Computed values

crystal & space group & system & theory & remark & result & measured \\
\hline
Cs2K2HfSe4 & C222 & - & r2SCAN meta-GGA & - & E_form -1.46 eV atom⁻¹ & - \\
HgZnMg2SSe3 & #6 & pressurized to 1 GPa & PET-OMAD-S+D3(BJ) (machine-learned potential) & - & atomic volume 23.7 A^3/atom & - \\
Sb4MnSe8 & #166 & - & PET-OMat-S (machine-learned potential) & - & E_form -0.22 eV atom⁻¹ & - \\
Al2Cr4SiC & #187 & - & DFT (PBEsol) & - & atomic volume 11.7 A^3/atom & - \\
NdCu2BiO2Se2 & P4mm & - & MACE-MPA-0 (machine-learned potential) & without LO-TO splitting & ω_max(Γ) 409 cm-1 & - \\
Cu11Ir & #189 & - & SevenNet-l3i5 (machine-learned potential) & - & atomic volume 12.2 A^3/atom & - \\
YCa2O3 & #164 & - & r2SCAN meta-GGA & - & average DOS within approximately ±0.2 eV of the Fermi level 0.172 states/eV per atom; shear modulus (VRH average) 88.50 GPa; isotropic Young's modulus in the Voigt–Reuss–Hill (VRH) scheme 216.7 GPa; elastic tensor component C11 245.1 GPa; elastic tensor component C12 68.48 GPa; elastic tensor component C13 78.47 GPa & - \\
CoCr8 & #139 & biaxially strained by +3% in the (001) plane & r2SCAN meta-GGA & doubtful & ε⊥ (normal to the (001) plane) -1.588 % & - \\
Sn4Pb4SeTe7 & #160 & - & rSCAN & doubtful & harmonic mean of the directional hole effective masses 0.090 mₑ & - \\
MgAuY2 & #225 & at the lattice parameters of Y2AuZn & SCAN+rVV10 & - & average DOS within approximately ±0.2 eV of the Fermi level 0.632 states/eV per atom; mean Fermi velocity ⟨vF⟩ 4.345 10⁵ m/s & - \\
CuNi4Pt5 & #123 & - & EAM (force field) & - & shear modulus (VRH average) 56.50 GPa; isotropic Young's modulus in the Voigt–Reuss–Hill (VRH) scheme 155.6 GPa; elastic tensor component C11 297.5 GPa; elastic tensor component C12 151.1 GPa; elastic tensor component C13 191.9 GPa; elastic tensor component C33 235.7 GPa & - \\
rock-salt tin antimonide & - & - & PET-MAD-S 1.6 (machine-learned potential) & - & shear modulus (VRH average) 32.72 GPa; isotropic Young's modulus in the Voigt–Reuss–Hill (VRH) scheme 82.37 GPa; Hill-averaged Poisson ratio 0.259; polycrystalline longitudinal elastic wave velocity vl 3.803 km s⁻¹; shear sound speed (polycrystalline) 2.169 km s⁻¹; Debye characteristic temperature from elastic data 234.4 K & SnSb (rhombohedral, incommensurately modulated superlattice, R-3m): Debye temperature 208 K (calorimetric, specific heat) \\
Y3CaLi2S6 & #12 & - & r2SCAN meta-GGA & - & Debye characteristic temperature from elastic data 411.7 K & - \\
V2ZrBaO8 & #164 & - & DFT (PBEsol) & - & strong optical absorption onset E_onset at 10 μm⁻¹ 3.603 eV; reflectance R at λ = 589 nm 13.48 %; RI at 589 nm 2.160; RI at 193 nm 1.914 & - \\
Nb2Au & I4/mcm & - & DFT (PBEsol) & - & atomic volume 17.9 A^3/atom & - \\
TiSiGe & #13 & -4.5% (010) biaxial strain, out-of-plane dimension fixed & r2SCAN meta-GGA & - & mean NN distance 2.510 angstrom; d_min(Ti–first shell) 2.515 angstrom; longest Ti bond length in the first coordination shell 3.179 angstrom & - \\
Sr6TeS4Se & C2/m & at 2 GPa & DFT (PBEsol) & - & harmonic mean of the directional hole effective masses 0.468 mₑ & - \\
TiAuAl & P63/mmc & -0.75% biaxial strain in the (10-10) plane & DFT (PBEsol) & - & atomic volume 15.8 A^3/atom & - \\
NbRbBr3 & #194 & - & PET-OMat-S (machine-learned potential) & - & E_form -1.19 eV atom⁻¹ & - \\
Nb3TiSi2Sn2 & #187 & - & DFT (PBEsol) & - & polycrystalline longitudinal elastic wave velocity vl 5.447 km s⁻¹; shear sound speed (polycrystalline) 2.822 km s⁻¹; Debye characteristic temperature from elastic data 355.1 K & - \\
YCr4C4 & I4/m & - & r2SCAN meta-GGA & doubtful & atomic volume 10.9 A^3/atom & - \\
CdMgS2 & #123 & pressurized to 3 GPa & r2SCAN0 & - & atomic volume 18.3 A^3/atom & - \\
β-tellurium dioxide & #61 & biaxially strained by -3% in the (001) plane & HSE06+D3 & - & calculated E_gap 3.34 eV & unstrained TeO2 (Pbca): optical gap 3.7 eV (optical absorption) \\
C4O2S4 & #14 & - & r2SCAN+D3(BJ)-ATM & - & me* 2.25 mₑ & - \\
strontium hydride fluoride (SrHF) & #129 & - & DFT (PBEsol) & - & shear modulus (VRH average) 30.24 GPa; isotropic Young's modulus in the Voigt–Reuss–Hill (VRH) scheme 76.12 GPa; elastic tensor component C11 93.79 GPa; elastic tensor component C12 34.09 GPa; elastic tensor component C13 31.18 GPa & - \\
magnesium titanate (MgTiO3) & #155 & 12% unlike-species pairs, R32 ordering & rigid-ion Morse (force field) & - & atomic volume 11.0 A^3/atom & MgTiO3 (R-3): volume 10.25 Å³/atom (diffraction) \\
C4H11NO2S & Pmn21 & - & TASK & - & calculated smallest valence-to-conduction band gap at the same k-point 8.725 eV & - \\
AuMn5 & #189 & - & SevenNet-l3i5 (machine-learned potential) & - & E_form 0.29 eV atom⁻¹ & - \\
CoFeVSi & #93 & - & r2SCAN meta-GGA & - & total magnetic moment per atom 0.49 μB per atom & CoFeVSi (alloy, Fm-3m): saturation moment per atom 0.525 μB (film, 10 K, saturation magnetisation) \\
Hg2MgSSe2 & #156 & at the lattice parameters of MgCd2SSe2 & DFT (PBEsol) & - & average DOS within approximately ±0.2 eV of the Fermi level 0.399 states/eV per atom & - \\
V2RhNi8 & C2/m & - & MACE-MPA-0 (machine-learned potential) & - & shear modulus (VRH average) 92.02 GPa; isotropic Young's modulus in the Voigt–Reuss–Hill (VRH) scheme 241.2 GPa; Hill-averaged Poisson ratio 0.311; polycrystalline longitudinal elastic wave velocity vl 6.163 km s⁻¹; shear sound speed (polycrystalline) 3.229 km s⁻¹; Debye characteristic temperature from elastic data 475.9 K & - \\
CrCs2F4 & #139 & - & HSE06 hybrid DFT & not the ground state & E_form -2.81 eV atom⁻¹ & - \\